First-principles data

When Y2FeGa6 in Fm-3m is calculated with DFT-PBE, the net magnetic moment μ is 0.2 μB per atom.

When ScSmRb₂Te₄ in R-3m is calculated with r2SCAN+rVV10, the E_f is -1.5 eV atom⁻¹.

When K₃LuO₆ in R32 is calculated with hybrid DFT (HSE06), the calculated band gap E_g is 4.0 eV.

When SrCrB₂O₆ in P-1 is calculated with r2SCAN+U (remark: the magnetic order is undecided), the net magnetic moment μ is 0.2 μB per atom.

When B2 SrS is calculated with DFT (r2SCAN), the V/N is 24 Å3/atom. When SrS (Fm-3m) is measured, the volume is 27.27 Å³/atom (diffraction).

When Cu₄CsSb₂ in Cmmm is calculated with r2SCAN+rVV10, the V/N is 23 Å3/atom.

We ran DFT (r2SCAN) on Pd₂BaSi₂ in I4/mmm and found that its net magnetic moment μ is 0.0 μB per atom.

We ran hybrid DFT (HSE06) on TiSrBaGeO₆ in F-43m and found that its calculated band gap E_g is 4.3 eV.

We ran DFT (r2SCAN) on LaWN3 in R-3c (no spin) and found that its shear modulus G is 76 GPa and its Young's modulus (Y) is 206 GPa.

When CaMn3V4O12 in C2/m is calculated with r2SCAN+U, the maximum local magnetic moment is 3.78 μ_B, the J_s is 1.09 T, the spin polarization ratio at the Fermi energy (absolute value) is 100 % and the energy by which FM order is favored over the best competing order is 17 meV per magnetic atom.

When Li2NiF4 in P1 is calculated with hybrid DFT (HSE06), the calculated band gap E_g is 5.8 eV.

We ran DFT-PBE on MnCuF₄ in C2/m and found that its net magnetic moment μ is 0.7 μB per atom.

When IrMo₃ in Pm-3n is calculated with DFT (r2SCAN), the net magnetic moment μ is 0.0 μB per atom.

When KMgSn in P4/nmm is calculated with DFT (r2SCAN), the compression modulus is 20 GPa.

When GaCoRh₂ in Fm-3m is calculated with DFT-PBE, the E_f is -0.3 eV atom⁻¹.

We ran r2SCAN+U+rVV10 on OsFeCl₈ in C2/c and found that its crystal density is 3.70 g cm⁻³ and its energy above the convex hull of competing phases is -3 meV atom⁻¹.